| Crystal | Symmetry | experimental value | Method | Cell volume per atom [A^3/atom] |
|---|---|---|---|---|
| GeAs (germanium arsenide) | No. 12 | - | r²SCANh | 26.0 |
| langasite-type calcium gallogermanate | - | - | DFT-r2SCAN | 12.2 |
| TiP2O7 | P21/c | - | r²SCAN+rVV10 | 12.4 |
| RbMg4AlV4Si16O48 | P-1 | - | DFT-r2SCAN | 13.2 |
| MnV2O7 | P21 | - | r²SCAN+U | 14.2 |
| Ba2CaHfH2O4 | No. 127 | - | DFT-r2SCAN | 15.4 |
| Na3PbNb4O12 | No. 204 | - | DFT-r2SCAN | 12.2 |
| CePt12 | I4/mmm | - | DFT-PBEsol | 16.5 |
| Ti4W6O25 | No. 63 | - | DFT-r2SCAN | 17.1 |
| Sr4CeO6 | R-3c | - | DFT-r2SCAN | 16.8 |
| Nb2B3 | No. 63 | - | DFT-r2SCAN | 10.1 |
| Ti24S25 | No. 5 | - | DFT-r2SCAN | 15.2 |
| In2Nb4N3 | No. 166 | - | DFT-r2SCAN | 14.0 |
| HgSn4Se4 | No. 12 | - | r²SCAN+rVV10 | 28.7 |
| Fe2Co2GaBi | P-6 | - | DFT-r2SCAN | 15.9 |
| Sc3O4F | No. 62 | - | DFT-r2SCAN | 13.3 |
| body-centered cubic silver orthophosphate | - | volume 13.68 Å³/atom (diffraction) | DFT-r2SCAN | 13.6 |
| RuGe20Te2 | No. 164 | - | r²SCANh | 23.1 |
| orthorhombic ZnSnN2 | Pna21 | - | DFT-PBEsol | 13.4 |
| La4Ni15Br | No. 166 | - | DFT-r2SCAN | 15.9 |
| NiCu2Au5 | No. 55 | - | DFT-r2SCAN | 15.2 |
| KB4P5 | No. 17 | - | DFT-r2SCAN | 14.2 |
| La2ZnP4 | No. 4 | - | DFT-HSE06 | 22.2 |
| Rh2Au3Zn3 | No. 51 | - | DFT-r2SCAN | 15.1 |